Calculated properties

crystal	symmetry	case	functional	remark	result	experiment
NaCl-type AsSn	-	-	r2SCAN+rVV10	without LO-TO splitting	top zone-centre optical mode 94 1/cm	-
Mo2N3Ta	P-6m2, no. 187	-	PBE+SOC	-	DOS within ~0.4 eV of E_F 0.418 states/eV per atom	-
BeS2Zn	R-3m, no. 166	-	GGA-PBE	-	density ρ 3.977 g/cm^3; average nearest-neighbor distance ⟨d_NN⟩ 2.397 Å; a 3.430 Å; lattice parameter c 17.03 Å; average distance from the Be site to its 6 nearest neighbors 2.355 Å	-
HoOs2Sn2	I4/mmm, no. 139	-	GGA-PBEsol	-	enthalpy of formation 0.11 eV/atom	-
3R-S2W	R3m, no. 160	-	DFT-LDA	-	C33 66.16 GPa; C44 28.42 GPa; VRH Poisson's ratio 0.200	-
KOs2S6	Fd-3m, no. 227	at 2 GPa	r2SCAN meta-GGA	-	a 11.81 Å; density ρ 4.940 g/cm^3; average nearest-neighbor distance ⟨d_NN⟩ 2.440 Å; shortest K nearest-neighbour distance 3.420 Å; maximum distance from K to its first-shell neighbors 3.420 Å; relative volume change -3.775 %	-
HgZnS2	Cm	-	r2SCAN meta-GGA	-	electron effective mass m* 0.11 m_0	-
OZn	-	-	MACE-MPA-0+D3(BJ) (machine-learned potential)	-	enthalpy of formation -1.57 eV/atom	formation enthalpy = -350.5 kJ/mol (wurtzite, 298.15 K)
CdN2Si	P3m1, no. 156	-	GGA-PBE	without LO-TO splitting	top zone-centre optical mode 1040 1/cm	-
Sr4MnTaO8	Cmmm	-	r2SCAN meta-GGA	-	largest single-site spin moment (m_max) 3.720 μ_B	-
open-framework Si (Si24)	-	-	GGA-PBE	-	calculated lowest direct bandgap 0.599 eV	smallest direct gap = 1.51 eV (single crystal, optical absorption)
T2-Al2C2Mg	P-3m1, no. 164	-1.2% biaxial strain in the (0001) plane	HSE06@PBE	-	calculated VBM–CBM gap 2.54 eV	-
AlAu2GaO4	P-3m1, no. 164	on the lattice of In2GaAlO4	GGA-PBE	doubtful	DOS within ~0.2 eV of E_F 0.072 states/eV per atom	-
GePtZr	F-43m, no. 216	at 2 GPa	GGA-PBEsol	-	calculated lowest direct bandgap 1.885 eV	-
Co6MoTi	P-6m2, no. 187	-1.2% biaxial strain in the (0001) plane	MACE-MPA-0 (machine-learned potential)	-	E_strain 4.346 meV atom⁻¹; mean in-plane normal stress in the tension-positive convention -5.045 GPa	-
matlockite-type ClLaO	-	+3% biaxial strain in the (100) plane	LAK	doubtful	hole effective mass m_h* harmonically averaged over directions 1.418 m_0	-
2H-I2Pb	P-3m1, no. 164	+3% biaxial strain in the (0001) plane, other dimensions held	DFT-LDA	-	calculated VBM–CBM gap 2.04 eV	unstrained I2Pb (P-3m1): band gap = 2.3 eV
Sc2AlN3	Immm	+1% biaxial strain in the (001) plane, other dimensions held	r2SCAN meta-GGA	doubtful	electron effective mass m* 0.35 m_0	-
β-Co	-	-	GGA-PBEsol	-	C44 162.4 GPa; largest single-site spin moment (m_max) 1.612 μ_B; aggregate shear-wave velocity V_S 3.473 km/s; θ_D^el 529.0 K	C44 = 92 GPa (298 K), Debye temperature = 410 K (cubic); Co (P63/mmc): transverse speed of sound = 3000 m/s; Co (cubic close-packed (fcc), nanocrystalline, Fm-3m): ordered moment = 1.8 μB (film, 21.6 nm, for Co, 300 K, SQUID magnetometry)
B2MnTa	Amm2, no. 38	-	vdW-DF-C09	-	DOS within ~0.2 eV of E_F 0.554 states/eV per atom; ⟨v_F⟩ 3.076 10⁵ m/s; spin polarisation in the vicinity of the Fermi level 34.91 %; largest single-site spin moment (m_max) 1.591 μ_B	-
Ga6N5P	P3m1, no. 156	+3% biaxial strain in the (0001) plane, other dimensions held	r2SCAN meta-GGA	-	DOS within ~0.4 eV of E_F 0.036 states/eV per atom	-
Sr2MnFeO6	P4/mmm	+1.6% biaxial strain in the (100) plane	PBE+D2	-	magnetic moment per atom 0.69 μB per atom	-
Fe2O6PbZr	R3, no. 146	-	GGA-PBE	-	enthalpy of formation -1.80 eV/atom	-
CN2NbTa2	P3m1, no. 156	-	SevenNet-l3i5 (machine-learned potential)	-	C44 135.1 GPa; VRH Poisson's ratio 0.289; longitudinal wave speed c_L in a polycrystal 6.633 km/s; aggregate shear-wave velocity V_S 3.610 km/s; θ_D^el 535.9 K	-